DFT results

- monoclinic zirconium gallium fluoride (ZrGa₂F₈) (C2/m): GW (G0W0@r2SCAN) theoretical band-gap energy 7.23 eV
- InB3As4 (Cm): rSCAN theoretical band-gap energy 0.00 eV
- orthorhombic HNiTe₂ (Pmn2₁): HSE06 hybrid DFT theoretical band-gap energy 0.00 eV
- orthorhombic MgPbSe₂Sn₃Te₃ (Amm2), -1% (001) biaxial strain: HSE06 hybrid DFT theoretical band-gap energy 0.50 eV
- trigonal As₂Ga₂InP (P3m1): r2SCAN+D4 theoretical band-gap energy 0.57 eV
- tetragonal silver calcium gallium telluride (AgCa₂GaTe₄) (I4̄2m): DFT (PBEsol) theoretical band-gap energy 1.19 eV
- tetragonal intermetallic MnNi₁₂Ag₃ (P4/mmm): r2SCAN meta-GGA theoretical band-gap energy 0.00 eV
- zircon-type ScVO4 (I41/amd): DFT (PBEsol) theoretical band-gap energy 2.58 eV [expt.: optical gap = 3.49 eV (77 K, lowest band of the luminescence excitation spectrum)]
- ZnMoO3 (R-3): mTASK theoretical band-gap energy 0.00 eV
- monoclinic C₁₀H₄Bi₂S₂ (P2₁/c), +1% (001) biaxial strain: HSE06+D3(BJ) (remark: doubtful) theoretical band-gap energy 0.42 eV
- orthorhombic BGa₂InP₄ (Imm2): sX-LDA theoretical band-gap energy 0.76 eV
- orthorhombic Co₃NP (Cmcm): r2SCAN meta-GGA theoretical band-gap energy 0.00 eV